At the DFT-PBEsol level, a neutral Si vacancy (next to 2 Co and 2 Ni) in Co3NiSi8 (Cmmm) (24-atom cell, from the pure elements) shows a formation energy of 2.7 eV.

According to revPBE, the (100) face of white tin (Sn) (8.9 Å film) has a density of states within about 0.2 eV of the Fermi level of 0.525 states/eV per atom.

At the DFT-PBEsol level, a neutral niobium-on-hafnium antisite defect (Nb_Hf) in a sheet of NbHfS4 (under +1% of biaxial strain in its plane, 36-atom cell, from the pure elements) shows a formation energy of 1.2 eV.

At the DFT (LDA) level, AlSc5N6 (P2/m, No. 10) (remark: doubtful: it includes the strain energy of another functional's geometry) shows a formation energy of -2.2 eV per atom.

At the MACE-MPA-0+D3(BJ) (machine-learned potential) level, H5As3O10 (P-1, No. 2) shows a formation energy of -1.3 eV per atom. When (As2O5)3(H2O)5 (phase not stated) is measured, the formation enthalpy is -1007.5 kcal/mol (298 K).

At the r²SCAN+rVV10 level, a 2D sheet of ordered BiBr1.5I1.5 (Cm, No. 8) (1 layer) (remark: doubtful: it includes the strain energy of another functional's geometry) shows a formation energy of -0.9 eV per atom.

At the DFT-PBE level, Cd2P3Cl (C2/c, No. 15) shows a mean distance from Cl to its 2 nearest neighbours of 2.725 Å.

At the DFT-PBEsol level, a Ni2FeMn(100) slab (I-4m2, No. 119) (3.5 Å film) (remark: not the ground state) shows a density of states within about 0.2 eV of the Fermi level of 1.191 states/eV per atom, a spin polarisation near the Fermi level of -70.58 % and a largest spin moment on one atom of 3.740 μB.

According to DFT-PBE, a FeSbAs(100) slab (Pmn21, No. 31) (4.6 Å film) (remark: doubtful) has a work function of 4.4 eV.

According to PW91, a (001)-oriented slab of SnAuCu (about 13 Å thick, with Sb for the outermost Sn) has a work function of 4.7 eV.

At the revPBE level, cubic CdS (F-43m, No. 216) shows a volume of 27 Å³ per atom. When CdS (F-43m) is measured, the volume is 24.81 Å³/atom (diffraction).

According to DFT (LDA), ordered Hf0.5Zr0.5Se3 (Pm, No. 6) (remark: doubtful: it includes the strain energy of another functional's geometry) has a formation energy of -1.1 eV per atom.

According to DFT-PBE, the (010) surface of marcasite FeTe2 (Pnnm) (15.6 Å film) (remark: doubtful) has a surface energy of 0.8 J/m².

According to AM05, neutral oxygen at an interstitial site (O_i) in Ta (Im-3m, No. 229) (32-atom cell, from the pure elements) (remark: doubtful: it includes the strain energy of another functional's geometry) has a formation energy of -4.0 eV.

According to rev-vdW-DF2, a sheet of MoSn2S6 (C2/m) (1 layer) (remark: doubtful: the cells may differ in a second way, such as a distortion that only some of them made, so their differences needn't come from the stated change) has a work function of 6.0 eV.

According to DFT (r2SCAN), orthorhombic Ag2SO4 (Fddd, No. 70) has a calculated smallest direct gap of 1.904 eV.